Formula & Space group & Case & Functional & Remark & Result & measured \\
\hline
TiPt2S5Se & Cm & -0.75% uniaxial strain along [100] & HSE06+D3(BJ) & - & calculated energy gap 1.3 eV & - \\
Ga$_{2}$Al$_{2}$NAs$_{3}$ & P$\bar{4}$m2, #115 & at the lattice parameters of In$_{2}$Al$_{2}$NAs$_{3}$ & HSE06 hybrid DFT & - & calculated smallest valence-to-conduction band gap at the same k-point 0.746 eV & - \\
SiGeO$_{4}$ & I$\bar{4}$, #82 & - & rigid-ion Morse (force field) & doubtful & cell volume per atom 19 A^3/atom & - \\
Ba2FeIr4Ge3 & P-4m2 & - & PET-OMat-S (machine-learned potential) & without LO-TO splitting & highest phonon wavenumber at q = 0 (without LO–TO splitting) 214 cm^-1 & - \\
Pb$_{3}$SeTe$_{2}$ & P$\bar{3}$m1, #164 & - & DFT-LDA & - & cell volume per atom 31 A^3/atom & - \\
FeRu$_{2}$ & I4/mmm, #139 & - & WC & - & cell volume per atom 13 A^3/atom & - \\
Fe4Pt & I4/m & spins parallel & DFT-LDA & - & maximum atom-resolved spin moment 2.540 Bohr magnetons & - \\
RuNiAl$_{2}$ & P4/mmm, #123 & - & DFT (PBEsol) & - & lowest zone-center optical phonon frequency (negative if imaginary) 166.7 cm^-1 & - \\
PbSnSeTe & Pmm2, #25 & biaxial ε$_{∥}$ = -1.2%, (001) plane & DFT (PBEsol) & - & strain energy E$_{s}$ 2.519 meV atom⁻¹; average in-plane stress (σ$_{xx}$ + σ$_{yy}$)/2 (tensile > 0) -1.156 GPa & - \\
Zn$_{3}$N$_{2}$ & Fmmm, #69 & -3.6% strain along the [001] axis, no transverse cell relaxation & r2SCAN meta-GGA & - & average nearest-neighbor distance ⟨d$_{NN}$⟩ 1.906 angstrom; shortest Zn–neighbor distance in the first coordination shell 1.802 angstrom; maximum distance from Zn to its first-shell neighbors 2.200 angstrom & - \\
Ti$_{6}$ZnBi$_{2}$ & P$\bar{6}$2m, #189 & - & r2SCAN meta-GGA & - & E$_{form}$ -0.2 eV per atom & - \\
CaC$_{4}$O$_{4}$ & I4$_{1}$/amd, #141 & - & LAK & doubtful & hole eff. mass (directional harmonic avg.) 3.139 m_0 & - \\
Mn3Ge & P63/mmc & - & MACE-MPA-0 (machine-learned potential) & - & E$_{form}$ -0.1 eV per atom & - \\
Tl2GeSe3 & P-1 & - & DFT (PBEsol) & - & cell parameter a 6.810 angstrom; length of lattice vector b 6.836 angstrom; unit-cell edge length c 8.683 angstrom; mass density 7.053 g/cm^3; average nearest-neighbor distance ⟨d$_{NN}$⟩ 2.599 angstrom & a = 6.925, b = 6.934, c = 8.771 Å (X-ray diffraction, on the paper's own axes), density 6.81 g/cm³ (triclinic, X-ray density) \\
Sn$_{5}$Se$_{6}$ & C2/m, #12 & - & DFT (PBEsol) & - & E$_{form}$ -0.4 eV per atom & - \\
Mo$_{5}$Ni$_{2}$ & C2/m, #12 & pressurized to 6 GPa & r2SCAN meta-GGA & - & maximum distance from Mo to its first-shell neighbors 2.943 angstrom; dilatation ΔV/V -2.291 % & - \\
A15 Zr$_{3}$Au & Pm$\bar{3}$n, #223 & - & r2SCAN meta-GGA & - & cell volume per atom 21 A^3/atom & volume 20.64 Å³/atom (diffraction) \\
AgAuNiSn & P3m1, #156 & - & r2SCAN meta-GGA & - & cell volume per atom 18 A^3/atom & - \\
Cs$_{2}$SnCl$_{4}$I$_{2}$ & I4/mmm, #139 & - & BEEF-vdW & - & elastic stiffness constant C$_{33}$ 12.50 GPa; elastic stiffness constant C$_{44}$ 6.32 GPa; Hill-averaged Poisson ratio 0.284; longitudinal sound velocity v$_{l}$ (polycrystalline) 2.135 km/s; transverse elastic wave velocity in the polycrystal 1.173 km/s; Debye temperature derived from elastic moduli 113.8 K & - \\
Pd$_{3}$Al$_{2}$Sn$_{3}$ & R$\bar{3}$m, #166 & - & PET-OMAD-S (machine-learned potential) & - & E$_{form}$ -0.3 eV per atom & - \\
SrPbHf$_{2}$O$_{6}$ & Imm2, #44 & - & DFT-LDA & doubtful: it includes the strain energy of another functional's geometry & E$_{form}$ -3.3 eV per atom & - \\
Rh$_{5}$CuGa$_{4}$ & P4/mmm, #123 & - & r2SCAN meta-GGA & - & density of electronic states g(E) within roughly 0.2 eV on either side of the Fermi level 0.306 states/eV per atom & - \\
Pt$_{5}$Cu & P4/mmm, #123 & - & r2SCAN meta-GGA & - & elastic stiffness constant C$_{33}$ 299.3 GPa; elastic stiffness constant C$_{44}$ 64.29 GPa; Hill-averaged Poisson ratio 0.389; longitudinal sound velocity v$_{l}$ (polycrystalline) 4.120 km/s; transverse elastic wave velocity in the polycrystal 1.753 km/s; Debye temperature derived from elastic moduli 241.0 K & - \\
CaMgTi$_{4}$O$_{10}$ & Amm2, #38 & -1% [001] uniaxial strain & HSE06 hybrid DFT & - & cell parameter a 11.45 angstrom; length of lattice vector b 3.729 angstrom; unit-cell edge length c 10.37 angstrom; mass density 3.121 g/cm^3; average nearest-neighbor distance ⟨d$_{NN}$⟩ 1.831 angstrom; shortest O–neighbor distance in the first coordination shell 1.650 angstrom & - \\
MgAl$_{2}$TiO$_{6}$ & P$\bar{3}$m1, #164 & - & rigid-ion Morse (force field) & - & cell volume per atom 10 A^3/atom & - \\
NbC$_{2}$ & P6/mmm, #191 & at the lattice parameters of NbB$_{2}$ & MS2 & - & density of electronic states g(E) within roughly 0.2 eV on either side of the Fermi level 0.493 states/eV per atom; Fermi-surface average of v$_{F}$ 7.780 10⁵ m/s & - \\
Sr3SiO & Pnma & +6.75% shear strain between [010] and [001] & HSE06 hybrid DFT & - & calculated energy gap 0.8 eV & unstrained Sr3SiO (Pnma): band gap 0.84 eV (powder, diffuse reflectance) \\
Lu$_{3}$PdNi$_{2}$ & P4/mmm, #123 & - & MACE-MPA-0 (machine-learned potential) & - & bulk modulus B 94 GPa & - \\
C$_{5}$H$_{8}$S$_{3}$ & C2/c, #15 & - & rVV10 & - & cell volume per atom 12 A^3/atom & - \\
Hg$_{3}$SnSe$_{2}$Te$_{2}$ & P4mm, #99 & - & HSE06 hybrid DFT & - & calculated energy gap 0.0 eV & - \\
Ti$_{3}$Fe$_{4}$Ga & P4/mmm, #123 & biaxial ε$_{∥}$ = +1.5%, (001) plane & r2SCAN meta-GGA & doubtful & density of electronic states g(E) within roughly 0.2 eV on either side of the Fermi level 0.462 states/eV per atom & - \\
ZrVSb & I4/mmm, #139 & - & r2SCAN meta-GGA & - & cell volume per atom 20 A^3/atom & - \\